Calculated properties

WC predicts that monoclinic YAgPb$_{2}$S$_{4}$ (P2/m) (remark: doubtful) has a reciprocal of the direction-averaged inverse hole effective mass of 0.331 m0.
r2SCAN predicts that cubic Zr$_{4}$Rh$_{4}$AsP$_{3}$ (P-43m) has a reciprocal of the direction-averaged inverse hole effective mass of 0.347 m0, a highest phonon frequency at q = 0 for the cell used in the calculation of 298.9 1/cm and an energy relative to the composition-weighted average of ZrRhAs and ZrRhP in their F-43m forms of 3.466 meV/atom.
optB88-vdW predicts that orthorhombic CaZrO$_{3}$ (Cmcm) has a reciprocal of the direction-averaged inverse hole effective mass of 0.985 m0.
optPBE-vdW gives KLiS (P-6m2) (remark: doubtful) a reciprocal of the direction-averaged inverse hole effective mass of 1.220 m0.
SCAN+rVV10 predicts that Ba3Be3AsP2H3 (R3) has a reciprocal of the direction-averaged inverse hole effective mass of 1.505 m0 and an energy relative to the composition-weighted average of BaBePH and BaBeAsH in their P3m1 forms of -0.073 meV/atom.
LDA gives La4C4SO3 (Cm) (remark: doubtful) a reciprocal of the direction-averaged inverse hole effective mass of 1.758 m0.
PBEsol+U predicts that rhombohedral CdZn$_{3}$Se$_{3}$Te (R3m) has a reciprocal of the direction-averaged inverse hole effective mass of 0.258 m0.
TASK gives triclinic NSe$_{2}$O (P-1) (remark: doubtful) a reciprocal of the direction-averaged inverse hole effective mass of 2.642 m0.
r2SCAN+D3(BJ)-ATM predicts that rhombohedral K$_{4}$AgCl$_{5}$ (R-3m) has a reciprocal of the direction-averaged inverse hole effective mass of 2.452 m0.
HISS+SOC predicts that orthorhombic FrK$_{3}$Cl$_{4}$ (Cmmm) (remark: doubtful) has a reciprocal of the direction-averaged inverse hole effective mass of 1.865 m0.
r2SCAN+D3(BJ)-ATM gives monoclinic ScSb$_{3}$Se$_{4}$S$_{2}$ (Pm) a reciprocal of the direction-averaged inverse hole effective mass of 0.324 m0.
r2SCAN+SOC predicts that Rb2HgSiSe4 (I-42m) (remark: doubtful) has a reciprocal of the direction-averaged inverse hole effective mass of 1.373 m0.
optPBE-vdW predicts that rhombohedral NaSc2BiO6 (R3) (remark: doubtful) has a reciprocal of the direction-averaged inverse hole effective mass of 5.459 m0.
TASK gives Cs2AgBiBr6 (Fm-3m) (at 2 GPa) a reciprocal of the direction-averaged inverse hole effective mass of 0.347 m0.
PBEsol predicts that tetragonal Cd$_{4}$SSe$_{2}$Te (I-42m) has a reciprocal of the direction-averaged inverse hole effective mass of 0.168 m0, a G$_{VRH}$ of 15.53 GPa, an E$_{Hill}$ of 42.31 GPa, a C$_{11}$ of 63.18 GPa, a C$_{12}$ of 45.03 GPa and a C$_{13}$ of 45.22 GPa.
PBEsol gives half-Heusler YNiBi (F-43m) (remark: doubtful: the gap is so narrow that the bands may be inverted) a reciprocal of the direction-averaged inverse hole effective mass of 0.188 m0. Experiment gives it a hole mass of 0.4 m_e (powder, 300 K, density-of-states mass from Seebeck and Hall data).
LDA gives tetragonal Na$_{2}$CaSbH (P4/mmm) (remark: doubtful) a reciprocal of the direction-averaged inverse hole effective mass of 0.423 m0.
PBEsol predicts that orthorhombic Sn$_{2}$PbSiO$_{8}$ (Cmmm) (remark: doubtful: the gap is so narrow that the bands may be inverted) has a reciprocal of the direction-averaged inverse hole effective mass of 1.630 m0.
LDA gives trigonal Sc$_{2}$S$_{2}$Te (P-3m1) a reciprocal of the direction-averaged inverse hole effective mass of 0.276 m0.
vdW-DF2 gives KNaPH (P3m1) a reciprocal of the direction-averaged inverse hole effective mass of 1.050 m0, a G$_{VRH}$ of 8.15 GPa, an E$_{Hill}$ of 21.17 GPa, a C$_{11}$ of 42.46 GPa and a C$_{12}$ of 16.82 GPa.
PBEsol predicts that rhombohedral Ag$_{2}$CaSnCl$_{6}$ (R3) (remark: doubtful) has a reciprocal of the direction-averaged inverse hole effective mass of 1.388 m0.
LDA predicts that monoclinic Zn3AsBr2Cl (Pm) has a reciprocal of the direction-averaged inverse hole effective mass of 0.266 m0.
r2SCAN+D3(BJ) predicts that monoclinic CaHOAt (C2/m) has a reciprocal of the direction-averaged inverse hole effective mass of 0.718 m0.
PBEsol gives monoclinic SrNb$_{2}$S$_{6}$ (C2/m) a reciprocal of the direction-averaged inverse hole effective mass of 0.557 m0, a G$_{VRH}$ of 14.31 GPa, an E$_{Hill}$ of 38.28 GPa, a Poisson's ratio ν$_{H}$ in the Hill approximation of 0.337 and a polycrystalline longitudinal sound velocity of 4.116 km/s.
rMS-RPBEl gives tetragonal K$_{2}$Ca$_{2}$PAs (P4mm) (remark: doubtful) a reciprocal of the direction-averaged inverse hole effective mass of 3.042 m0.
SCAN gives hexagonal La$_{2}$S$_{2}$HF (P-6m2) a reciprocal of the direction-averaged inverse hole effective mass of 1.036 m0.
r2SCAN gives tetragonal K$_{2}$CaTa$_{2}$O$_{7}$ (I4/mmm) (remark: doubtful) a reciprocal of the direction-averaged inverse hole effective mass of 2.018 m0.
LDA predicts that monoclinic YMoN$_{3}$ (P2$_{1}$/m) (remark: doubtful) has a reciprocal of the direction-averaged inverse hole effective mass of 0.713 m0.
r2SCAN gives Ga2Al2PSbAs2 (Fmm2) a reciprocal of the direction-averaged inverse hole effective mass of 0.208 m0, a highest phonon frequency at q = 0 for the cell used in the calculation of 410.4 1/cm and an energy relative to the composition-weighted average of Ga$_{2}$Al$_{2}$PAs$_{3}$ and Ga$_{2}$Al$_{2}$PSb$_{3}$ in their Fmm2 forms of 11.80 meV/atom.
r2SCAN predicts that Zn3AsCl2I (Pm) has a reciprocal of the direction-averaged inverse hole effective mass of 0.344 m0.
r2SCAN predicts that tetragonal LiSrP (P4/nmm) has a reciprocal of the direction-averaged inverse hole effective mass of 0.373 m0.
r2SCAN+D3(BJ)-ATM predicts that Fr3AtI2Br3Cl3 (Cm) (remark: doubtful) has a reciprocal of the direction-averaged inverse hole effective mass of 1.551 m0.